Computed values

SOGGA11 gives Sn(As)× in Sn3Y10As3 (space group P-62m, hexagonal) (32-atom host supercell) a density of states within about 0.4 eV of the Fermi level of 0.711 states/eV per atom.
r2SCAN predicts that HfZr2Ga2 (space group P4/mbm) has a density of states within about 0.2 eV of the Fermi level of 1.082 states/eV per atom.
r2SCAN gives AgZnCsS2 (space group Cmme, orthorhombic) a theoretical band gap of 2.65 eV. When AgZnCsS2 (Cmme) is measured, the band gap is 2.12 eV (UV-vis diffuse reflectance).
r²SCAN+D3(BJ)-ATM predicts that Bi(Li) in ferroelectric TaLiO3 (dopant: Bi, 12.5%) (remark: doubtful: the moment doesn't fit the electron count, so bands are partly filled on this k-mesh) has a net spin moment of the cell of 0.656 μB and a largest spin moment on one atom of 0.060 μB.